DFT results

ordered Mg$_{0.5}$Cd$_{0.5}$TlF$_{3}$ (space group P4/mmm), at 12 gigapascals by HSE06 => volume strain ε$_{V}$ -12.11 %
HfFe$_{6}$Ge$_{6}$ (hafnium iron germanide) (space group P6/mmm) by PET-OMat-S (machine-learned potential) => average volume per atom 13.7 Å³ per atom; vs measured: volume 13.48 Å³/atom (diffraction)
Zr$_{2}$CrWTa$_{4}$C$_{8}$ (space group P$\bar{1}$), +3% biaxial strain in (001), no Poisson relaxation by r2SCAN => density of electronic states g(E) within roughly 0.4 eV on either side of the Fermi level 0.323 states/eV per atom, spin polarization ratio near the Fermi energy 0.56 %, maximum local spin moment 2.534 μB, elastic strain energy 42.51 meV per atom, average in-plane normal stress (+ tensile, − compressive) 18.73 GPa
Cu$_{4}$InSn$_{2}$Sb (copper indium tin antimonide) (space group Pmm2) by PBEsol => lowest zone-centre optic mode frequency (negative when imaginary) 47.72 cm⁻¹
vanadium monoselenide (space group P6$_{3}$/mmc), biaxially strained by -2% in the (0001) plane by PBEsol+DMFT (remark: not the ground state) => largest lasting magnetic moment of any d shell in the paramagnetic regime 2.937 μB, largest instantaneous d-shell moment m$_{inst}$ 3.092 μB
Zr$_{4}$AuAsO$_{2}$ (space group P$\bar{6}$m2) by MACE-MPA-0 (machine-learned potential) => average volume per atom 16.8 Å³ per atom
Zr2PbB (space group R-3m) by HSE06 (remark: doubtful: it includes the strain energy of another functional's geometry) => formation energy per atom -0.61 eV atom⁻¹
Ti-Fe-Co compound Ti$_{2}$FeCo (space group P4/mmm), cell parameters taken from Ti$_{2}$FeIr by vdW-DF2 => density of electronic states g(E) within roughly 0.2 eV on either side of the Fermi level 0.696 states/eV per atom, average electron speed at the Fermi level 3.158 10⁵ m/s, spin polarization ratio near the Fermi energy 54.75 %, maximum local spin moment 0.821 μB
Co-Ru-Ni compound CoRuNi$_{16}$ (space group C2/m), cell parameters taken from CoRuCu$_{16}$ by HSE12s (remark: doubtful: the run may have ended in a false, metastable or unconverged electronic or spin state) => net magnetic moment μ 1.13 μB/atom
ordered MgBeS$_{1.5}$Te$_{0.5}$ (space group Pmmm) by r2SCAN+rVV10 (remark: doubtful: it includes the strain energy of another functional's geometry) => formation energy per atom -0.87 eV atom⁻¹
Ba-Pd-Ga compound BaPdGa$_{6}$ (space group P4/mmm), +2% biaxial strain in (001), no Poisson relaxation by r2SCAN => mean nearest-neighbour distance 2.735 Å, minimum first-shell coordination distance d$_{min}$ of Ga 2.605 Å, longest Ga–neighbour distance in the first coordination sphere 2.684 Å
SrRhCuGe$_{2}$ (strontium rhodium copper germanide) (space group I$\bar{4}$m2) by MACE-MPA-0 (machine-learned potential) => formation energy per atom -0.51 eV atom⁻¹
TeSe (space group Fm$\bar{3}$m) by PET-OMAD-S (machine-learned potential) => incompressibility 58 GPa
ruthenium dioxide (space group C2/m) by r2SCAN => density ρ 6.634 g/cm3, mean nearest-neighbour distance 1.936 Å, a 13.93 Å, unit cell dimension b 3.093 Å, unit-cell edge length c 4.648 Å, conventional unit-cell parameter β 93.77 deg; vs measured: RuO2 (rutile, P42/mnm): density 6.97 g/cm³
germanium carbide (space group R3m) by GFN1-xTB (tight binding) => average volume per atom 12.4 Å³ per atom
Au-Cu-Ga compound Au$_{2}$CuGa (space group P4/mmm) by mBEEF => formation energy per atom -0.17 eV atom⁻¹
ordered Ba$_{0.5}$Sr$_{0.5}$Cl$_{2}$ (space group P4/mmm) by PBEsol => average volume per atom 29.6 Å³ per atom
ZnAlSbSe (space group R3m) by WC => Hill-averaged shear modulus G$_{H}$ 25.75 GPa, Young's modulus (Voigt–Reuss–Hill average) 66.69 GPa, elastic constant C$_{11}$ 92.86 GPa, elastic constant C$_{12}$ 35.60 GPa, elastic constant C$_{13}$ 32.46 GPa
La2AlLuO6 (space group Pm), +1% uniaxial strain along [001] by PBEsol => computed bandgap 3.26 eV
bismuth disulfide (space group C2/m), cell parameters taken from SbS$_{2}$ by M08-HX => computed direct gap E$_{g}$,dir 3.345 eV
V-Mn-Ga compound VMnGa (space group I4mm) by PBEsol => density of electronic states g(E) within roughly 0.2 eV on either side of the Fermi level 1.047 states/eV per atom, average electron speed at the Fermi level 2.094 10⁵ m/s, Hill-averaged shear modulus G$_{H}$ 93.79 GPa, Young's modulus (Voigt–Reuss–Hill average) 243.4 GPa, elastic constant C$_{11}$ 318.0 GPa, elastic constant C$_{12}$ 154.3 GPa
Ta$_{2}$MoO$_{8}$ (tantalum molybdenum oxide) (space group Cmm2), at 10 gigapascals by PBEsol => electron band mass 0.60 m_0
LiF$_{2}$H (space group R$\bar{3}$m), biaxially strained by +3% in the (11$\bar{2}$0) plane by PET-OMAD-S (machine-learned potential) => elastic strain energy 6.541 meV per atom, average in-plane normal stress (+ tensile, − compressive) 3.982 GPa
Cs$_{3}$Au$_{2}$I (cesium gold iodide) (space group C2/m), C2/m-ordered by PBEsol (remark: doubtful) => hole effective mass (harmonic mean over directions) 1.401 m_0